First-principles data

With HSE06@PBE, we obtain for zincblende AlP [F-43m, no. 216] (ε_biax = +3% in the (001) plane, all other strains zero) a calculated band gap Eg of 2.21 eV. When unstrained AlP (sphalerite, F-43m) is measured, the band gap is 2.5 eV (298 K). With PET-OMat-S (machine-learned potential), we obtain for VTa2C3 [P-3m1, no. 164] (remark: without LO-TO splitting) a highest Γ-point phonon frequency of 630 cm⁻¹. With LDA, we obtain for chalcopyrite AgAlTe2 an average electron effective mass of 0.10 mₑ. With PBEsol, we obtain for NiAgRu2 [P4/mmm, no. 123] a B0 of 241 GPa. With PBEsol, we obtain for ScAlN2 [P3m1] a VRH shear modulus G of 62.42 GPa, an aggregate Young's modulus Y (VRH) of 166.0 GPa, an elastic modulus C11 of 271.6 GPa, an elastic modulus C12 of 126.5 GPa and an elastic modulus C13 of 133.1 GPa. Calculations on NaLaO2 [R-3m] with PBEsol yield a B0 of 69 GPa. Calculations on GeSi3 [P3m1] (+1.6% biaxial strain in the (0001) plane) with GW (G₀W₀@PBE) yield a calculated band gap Eg of 0.81 eV. Calculations on zincblende BSb with PBEsol yield a static dielectric constant ε0 of 11.9. With HSE06@PBE, we obtain for K4BeP2 [R-3m] a calculated band gap Eg of 1.90 eV. With PBEsol, we obtain for zincblende ZnS a VRH shear modulus G of 34.53 GPa, an aggregate Young's modulus Y (VRH) of 90.44 GPa, an elastic modulus C11 of 106.8 GPa, an elastic modulus C12 of 65.41 GPa, an elastic modulus C44 of 48.65 GPa and a Voigt-Reuss-Hill Poisson ratio ν_VRH of 0.310. Experimentally, it has a shear modulus of 31.2 GPa (β), a Young's modulus of 75 GPa (zincblende), a C11 of 107.9 GPa (cubic, single crystal, 298 K), a C12 of 65.3 GPa (zincblende, 300 K), a C44 of 46.2 GPa (cubic ZnS structure) and a Poisson's ratio of 0.28 (Cleartran grade). With LDA, we obtain for NaBi [P4/mmm, no. 123] a Fermi-surface average of vF of 10.57 10⁵ m/s. Calculations on NaCl-type SrSe with PBEsol yield an average electron effective mass of 0.37 mₑ. With PBEsol, we obtain for ScZnSb [F-43m, no. 216] a calculated band gap Eg of 0.00 eV. With PET-OMAD-S (machine-learned potential), we obtain for Cd2MgS3 [Imm2] (remark: without LO-TO splitting) a highest Γ-point phonon frequency of 337 cm⁻¹. Calculations on TaN [P6_3/mmc, no. 194] with PET-OMat-S (machine-learned potential) yield an average volume per atom of 10.7 Å³ per atom. Experiment gives it a volume of 9.89 Å³/atom (diffraction). With optB88-vdW, we obtain for AuGa [P213] a density of states within about 0.2 eV of the Fermi energy of 0.276 states/eV per atom.